Calculated properties

Bi1 Si1 Te3 (P-31m, trigonal) by HSE06+D3 -> calculated direct gap Eg,dir 1.378 eV [experiment: Bi1 Si1 Te3 (R-3): band gap 0.25 eV (infrared absorption edge)]
Ag1 In1 Se1 Te1 (Cc, monoclinic) by LAK -> calculated direct gap Eg,dir 0.754 eV
As1 S6 Sb3 (P2₁/m, monoclinic) by HSEsol -> calculated direct gap Eg,dir 0.872 eV
Cd2 Se1 Te1(010) surface (Cm, monoclinic), t_film = 11.1 Å by HSE06 hybrid DFT -> calculated direct gap Eg,dir 2.069 eV
Cs1 Na1 Te1(100) surface (P4/nmm, tetragonal), t_film = 5.2 Å by HISS -> calculated direct gap Eg,dir 2.546 eV
Al1 H4 Na1(101) surface (I4₁/a, tetragonal), t_film = 13.5 Å by HISS -> calculated direct gap Eg,dir 6.141 eV
Al4 Ga1 N5(100) surface (I-4, tetragonal), t_film = 7.0 Å by HSE06 hybrid DFT -> calculated direct gap Eg,dir 1.704 eV
Lu1 O6 Sc1 Y2(010) surface (P2₁/c, monoclinic), t_film = 10.9 Å by HSE06 hybrid DFT -> calculated direct gap Eg,dir 4.837 eV
Al3 As2 Ga1 P2(11-20) surface (P3m1, trigonal), t_film = 7.9 Å by DFT (PBEsol) -> calculated direct gap Eg,dir 1.635 eV
Cu2HgGeS3Te (Cm), (010) surface, 4.0 Å film by HSE06 hybrid DFT -> calculated direct gap Eg,dir 2.281 eV
Hg1 Mg2 S3(010) surface (Fdd2, orthorhombic), t_film = 12.1 Å by HSE12 -> calculated direct gap Eg,dir 3.415 eV
N3 Sc2 Y1(100) surface (Pmmn, orthorhombic), t_film = 8.1 Å by HISS -> calculated direct gap Eg,dir 1.247 eV